DFT results

## tetragonal YFe2B2 (space group I4/mmm)
r²SCAN results
theoretical density: 6.19 g/cm3
cohesive energy: 5.51 eV per atom
total DOS at the Fermi energy: 0.33 per eV per atom

## tetragonal Co2O2(SO4)·2H2O (space group I-4)
r²SCAN+rVV10 results
theoretical density: 3.50 g/cm3
decomposition energy (negative if stable): 6 meV/atom
cohesive energy: 4.28 eV per atom

## rhombohedral TiMnCo4Si2 (space group R-3m)
r²SCAN results
max. atomic moment: 3.24 Bohr magnetons
magnetisation μ0M: 0.90 T
magnitude of the spin polarization at the Fermi level: 100 %
E(lowest non-FM order) − E(FM): 32 meV per magnetic atom

## Be2MnO3 (space group Cc)
HSE06 results
theoretical electronic band gap: 4.59 eV

## PCl9 (space group C2)
r²SCAN+rVV10 results
E_form: -0.56 eV per atom

## triclinic vanadium tribromide (space group P-1), bands: r2scan
r²SCAN results
energy width W of the d bands nearest the Fermi level: 0.73 eV
maximum hopping amplitude t_max of the frontier d bands: 0.126 eV
on-site energy spread within the frontier d manifold: 0.09 eV

## Ba3Lu2WO9 (space group P-3m1)
r²SCANh results
theoretical direct gap Eg^dir: 3.59 eV
theoretical Eg^SOC: 3.43 eV
theoretical density: 8.08 g/cm3
decomposition energy (negative if stable): -27 meV/atom

## triclinic SrPb2(PF6)F5 (space group P1)
HSE06 results
theoretical direct gap Eg^dir: 6.55 eV

## orthorhombic elemental manganese (space group Cmcm)
r²SCAN results
E_form: 0.00 eV per atom
observed: Mn (β, P4332): formation enthalpy 2 kJ/mol, or 0.021 eV/atom (298 K)

## monoclinic Mn2CrF6 (space group C2/m)
r²SCAN+U results
E_form: -2.81 eV per atom

## orthorhombic Gd2YO3Cl3 (space group Pmmn)
PBE results
theoretical electronic band gap: 3.22 eV

## tetragonal BaSmCuFeO5 (space group P4mm)
r²SCAN+U results
degree of spin polarisation of a current flowing in the best direction: 0.0 %
maximum altermagnetic splitting ΔE_max: 0.00 eV
average altermagnetic (AM) splitting of opposite-spin bands: 0.000 eV

## Sr2NiMnO6 (space group P-3m1)
r²SCAN results
net magnetization: 0.00 μ_B/atom

## monoclinic tungstia (space group P21/c)
r²SCAN+rVV10 results
atomic volume: 12.7 Å³ per atom
observed: WO3 (P4/nmm): volume 13.83 Å³/atom (diffraction)

## monoclinic Li2NiAlO4 (space group P2/c)
r²SCAN+U results
theoretical density: 4.15 g/cm3
decomposition energy (negative if stable): 4 meV/atom

## orthorhombic RuOF3 (space group Cmc21)
r²SCAN+rVV10 results
net magnetization: 0.00 μ_B/atom

## tetragonal AgAuF6 (space group I41/acd)
HSE06 results
theoretical direct gap Eg^dir: 1.56 eV
theoretical Eg^SOC: 1.54 eV

## ErCo2B2 (space group C2/c)
PBE results
E_form: -0.54 eV per atom

## orthorhombic K4CuAlTe4 (space group I222)
r²SCAN+rVV10 results
theoretical electronic band gap: 2.08 eV

## triclinic Sn2Ta2O3F8 (space group P-1)
r²SCAN+rVV10 results
net magnetization: 0.00 μ_B/atom

## monoclinic thallous selenite (space group C2/m)
r²SCAN+rVV10 results
modulus of rigidity (G): 6 GPa
Young's modulus (Y): 17 GPa

## TlScS2 (space group P63/mmc)
r²SCAN with spin-orbit coupling results
valence-band-edge spin splitting calculated with r²SCAN: 0.000 meV
Rashba parameter at the VBM (r2SCAN): 0.00 eV Å
CBM spin splitting (r2SCAN): 0.000 meV
CBM Rashba splitting parameter calculated with r²SCAN: 0.00 eV Å
r2SCAN VBM valley splitting: 0.000 meV

## orthorhombic PbCuO2Br (space group Cmcm)
r²SCANh results
atomic volume: 19.0 Å³ per atom

## monoclinic GdAgCuI5 (space group C2)
r²SCAN results
max. atomic moment: 7.00 Bohr magnetons
magnetisation μ0M: 0.27 T
E(lowest non-FM order) − E(FM): 0.0 meV per magnetic atom

## RbBrF4 (space group Amm2)
r²SCAN results
atomic volume: 21.4 Å³ per atom

## monoclinic ordered Rb0.2K0.8Cl (space group C2/m)
r²SCAN+rVV10 results
atomic volume: 31.2 Å³ per atom

## Sc2Re3Al (space group P63/mmc)
r²SCAN results
atomic volume: 17.0 Å³ per atom

## orthorhombic ScCrP (space group Pnma)
r²SCAN results
theoretical density: 4.58 g/cm3
decomposition energy (negative if stable): 129 meV/atom
cohesive energy: 4.63 eV per atom
total DOS at the Fermi energy: 0.72 per eV per atom

## tetragonal tungsten(IV) oxydichloride (space group P42/mnm)
r²SCAN+U results
theoretical density: 5.18 g/cm3
observed: WOCl2 (monoclinic): density 5.92 g/cm³

## Na2Ga3H11 (space group Pm)
r²SCAN results
E_form: -0.09 eV per atom

## monoclinic MgZnMn2O4 (space group Pm)
r²SCAN+U results
atomic volume: 12.6 Å³ per atom

## orthorhombic Tl5V2Cl9 (space group F222)
r²SCAN+rVV10 results
E_form: -1.39 eV per atom